Simulation summary

YBa (space group P6$_3$/mmc)
functional: DFT-PBEsol
volume: 39 Å³ per atom

Zn$_4$Rh$_2$ScLa$_5$ (space group I4mm)
functional: WC
calculated band gap: 0.0 eV

calcium metatantalate (space group P4/mmm)
functional: MS2
remark: doubtful: it includes the strain energy of another functional's geometry
formation energy: -3.1 eV per atom

face-centered cubic palladium
functional: optB86b-vdW
volume: 15 Å³ per atom
lab value: volume = 14.75 Å³/atom (diffraction)

Mo$_5$Nb$_2$Ta (space group I4/mmm), -0.5% isotropic strain within the (001) plane
functional: r2SCAN+SOC
volume: 16 Å³ per atom

SnLa$_2$CaO$_6$ (space group R3), with the lattice vectors of PbLa$_2$SnO$_6$
functional: DFT-PBEsol
static dielectric constant: 22

ScInSb2S6 (space group R3m)
functional: BEEF-vdW
calculated smallest direct gap: 1.095 eV

MgLa2FeO6 (space group R-3)
functional: DFT-PBEsol
formation energy: -2.8 eV per atom

ScTiPt4Al2 (space group P4/mmm), on the lattice of ScTiNi4Al2
functional: DFT-HSE06
lowest optical phonon at the zone centre (negative if imaginary): 32.81 cm⁻¹

ReMo2Se2Te4 (space group P-6m2)
functional: rVV10
remark: without LO-TO splitting
highest zone-center phonon: 274 cm⁻¹

Cd$_3$Se$_2$Te (space group P3m1), (0001) biaxial strain, ε$_∥$ = +3%, ε$_⊥$ = 0
functional: DFT-HSE06
mean distance to the nearest neighbour: 2.731 Å
shortest distance from Cd to its first shell of neighbours: 2.696 Å
longest distance from Cd to its first shell of neighbours: 2.887 Å

cotunnite-type calcium hydride (space group Pnma)
functional: PET-OMAD-S (machine-learned potential)
bulk modulus: 48 GPa

Ru$_6$GeSi$_2$ (space group P$\bar{6}$2m)
functional: DFT-PBEsol
density: 10.03 g/cm³
mean distance to the nearest neighbour: 2.373 Å
lattice constant a: 6.064 Å
lattice constant c: 3.822 Å
mean distance from the Ru site to its first shell of neighbours: 2.648 Å

PdMoHf$_4$ (space group P4/mmm), with the lattice vectors of Ti$_4$MoPd
functional: DFT-HSE06
calculated band gap: 0.0 eV

HfGeS$_2$ (space group R$\bar{3}$m)
functional: DFT-PBEsol
density of states within about 0.2 eV of the Fermi level: 0.419 states/eV per atom
mean Fermi velocity: 6.750 10⁵ m/s
shear modulus (Hill average): 24.13 GPa
Young's modulus (Hill average): 63.95 GPa
elastic constant C11: 111.9 GPa
elastic constant C12: 34.98 GPa

Zn$_2$Cd$_4$Se$_2$Te$_3$S (space group P1)
functional: DFT-PBEsol
bulk modulus: 51 GPa